First-principles data

1. HfNbCoSi2 [I-4m2]: MACE-MPA-0 (machine-learned potential) min. optical phonon freq. at Γ (imag. as negative) -88.22 cm⁻¹
2. Ni3Ag2In [C2], under 20 GPa pressure: PBEsol cell volume per atom 12.6 Å^3/atom
3. NbIr2Al3 [P4/mmm]: PBEsol min. optical phonon freq. at Γ (imag. as negative) 92.13 cm⁻¹
4. Hg2Mg4SeTe5 [P3m1]: PBEsol (remark: doubtful: the gap is so narrow that the bands may be inverted) conduction-band effective mass 0.04 m_e
5. CrRu2Ni9 [P4/mmm]: PBEsol cell volume per atom 11.0 Å^3/atom
6. K2MgZrSe3S [P1]: LDA (remark: doubtful: it includes the strain energy of another functional's geometry) relative energy vs. Pm ordering 5.390 meV atom⁻¹
7. TiSnPt10P2 [I4/mmm]: PBEsol density of states N(E) averaged over approximately E_F ± 0.4 eV 0.526 states/eV per atom
8. vacancy-ordered double perovskite Rb2SeBr6: SCAN cell volume per atom 32.7 Å^3/atom
9. ZrTi6C2N5 [Cm]: SOGGA (remark: doubtful: it includes the strain energy of another functional's geometry) enthalpy of formation -1.64 eV per atom
10. PtAl [P6_3/mmc]: HSE06 density of states N(E) averaged over approximately E_F ± 0.2 eV 0.185 states/eV per atom, average Fermi velocity 12.79 10⁵ m/s
11. LuGe3 [Cmcm]: HSE06 cell volume per atom 19.7 Å^3/atom
12. Y2Mn2Ga2Ge [C2/m]: r2SCAN crystal density 6.352 g/cm³, average nearest-neighbor distance 2.485 Å, unit-cell parameter a 11.10 Å, b lattice parameter 3.936 Å, lattice constant c 7.525 Å, cell angle beta (conventional cell) 127.4 °
13. CaTlO6I [P312]: HSE06 calculated smallest direct gap 3.496 eV, G_Hill 40.31 GPa, VRH Young's modulus 105.5 GPa, C11 201.2 GPa, C12 114.0 GPa, C13 46.19 GPa
14. SmSnO [P4/nmm]: r2SCAN net spin moment 1.78 μB/atom
15. C4H21NO6 [P2_1/m], under 2 GPa pressure: rVV10 cell volume per atom 7.0 Å^3/atom [experiment: C4H21NO6 (P21/m) at ambient pressure: volume = 8.33 Å³/atom (150 K, diffraction)]
16. BaCaGeS4 [P2_1/m], ε_[100] = -1%, uniaxial: GW (G0W0@r2SCAN) calculated bandgap 4.24 eV